Computed values

r2SCAN predicts that CaBO2(OH) (P21) has a cell volume per atom of 10.7 A^3/atom. Experiment gives CaBO2(OH) (P21/c) a volume of 10.61 Å³/atom (diffraction).

r²SCAN+rVV10 predicts that Cs2MnAuAs (P4/nmm) has a cell volume per atom of 37.2 A^3/atom.

r2SCAN predicts that HfS (P63/mmc) has a cell volume per atom of 16.9 A^3/atom.

PBE predicts that BaPdSn (P213) has a cell volume per atom of 31.1 A^3/atom.

r2SCAN gives LaBiSe (I4/mmm) a cell volume per atom of 29.9 A^3/atom.

LDA gives SnO2 (C2/m) a cell volume per atom of 12.5 A^3/atom. Experiment gives SnO2 (P42/mnm) a volume of 11.92 Å³/atom (diffraction).

r²SCAN+rVV10 gives ScMgH4 (P4/mmm) a cell volume per atom of 8.8 A^3/atom.

r2SCAN predicts that LiPt3Zn2H (P4/mmm) has a cell volume per atom of 12.3 A^3/atom.